* NiBr2 [R-3m, rhombohedral]: rev-vdW-DF2 (remark: without LO-TO splitting) highest optical phonon frequency at Γ 202 cm⁻¹
* La5ScO9 [P3m1]: SevenNet-l3i5 (machine-learned potential) volume per atom 15.8 Å³/atom
* hcp Pd [P63/mmc]: SevenNet-0 (machine-learned potential) volume per atom 15.5 Å³/atom; vs measured: Pd (Fm-3m): volume = 14.71 Å³/atom (diffraction)
* Cu2CdSnO4 [C2/m, monoclinic]: MACE-MPA-0+D3(BJ) (machine-learned potential) heat of formation -1.17 eV atom⁻¹